First-principles data

According to r2SCAN+rVV10, AgBr$_2$Cs (space group Cmcm, no. 63) has a mass density of 5.03 g/cm³, an energy above the convex hull of competing phases of -6 meV atom⁻¹ and a cohesive energy (E$_{coh}$) of 2.98 eV per atom.

Measurements on Ag2KPS4 (I-42m) find a band gap of 2.92 eV (powder, optical absorption edge). According to HSE, Ag$_2$KPS$_4$ (space group I$\bar{4}$2m, no. 121) has a computed energy band gap of 2.27 eV.

At the r²SCAN level, O$_3$SnTeTi (space group R$\bar{3}$, no. 148) shows a mean atomic volume of 21.7 A^3/atom.

According to HSE, CaHgO$_2$ (space group R$\bar{3}$m, no. 166) has a static k value of 7.1.

Measurements on Cu2CoSiS4 (I-42m) find a density of 3.9764 g/cm³ (tetragonal, calculated from X-ray cell). According to r²SCAN, Cu2CoSiS4 (space group I-42m) has a mass density of 4.04 g/cm³, an energy above the convex hull of competing phases of -14 meV atom⁻¹ and a cohesive energy (E$_{coh}$) of 4.19 eV per atom.

At the GGA-PBEsol level, Ga$_2$ISr$_2$ (space group P6$_3$/mmc, no. 194) shows an electrical resistivity at 300 K of 95.2 micro-ohm cm.

According to optB86b-vdW, I$_6$PbPt (space group P312, no. 149) has a mass density of 5.88 g/cm³ and an energy above the convex hull of competing phases of 51 meV atom⁻¹.

At the r²SCAN level, Cs2TiO3 (space group Cmcm) shows a mass density of 4.28 g/cm³, an energy above the convex hull of competing phases of 13 meV atom⁻¹ and a cohesive energy (E$_{coh}$) of 5.03 eV per atom.

At the r²SCAN level, ScMoO4 (space group C2/m) (remark: without LO-TO splitting) shows a maximum zone-center phonon frequency (no LO-TO splitting) of 834 cm⁻¹.

According to r²SCAN, AgIr$_2$S$_4$ (space group Fd$\bar{3}$m, no. 227) has a mass density of 7.94 g/cm³, an energy above the convex hull of competing phases of 20 meV atom⁻¹, a cohesive energy (E$_{coh}$) of 4.56 eV per atom and a DOS at the Fermi level of 0.75 per eV per atom.

At the r2SCAN+rVV10 level, AcTe (space group Fm$\bar{3}$m, no. 225) shows a mean atomic volume of 37.1 A^3/atom.

According to HSE, AgBr$_2$Na (space group Pmmn, no. 59) has a computed energy band gap of 3.01 eV.

At the r²SCAN level, AgScO (space group P4/nmm) shows a total magnetic moment per atom of 0.00 Bohr magnetons per atom.

As measured, SrZn2 (Imma) has a volume of 24.28 Å³/atom (diffraction). At the GGA-PBEsol level, SrZn$_2$ (space group P6/mmm, no. 191) shows a mean atomic volume of 24.1 A^3/atom.

At the GGA-PBEsol level, AgBiK$_2$ (space group Cmcm, no. 63) shows a mass density of 4.73 g/cm³.

According to r²SCAN, KO$_6$W$_2$ (space group Fd$\bar{3}$m, no. 227) has a mean atomic volume of 15.1 A^3/atom.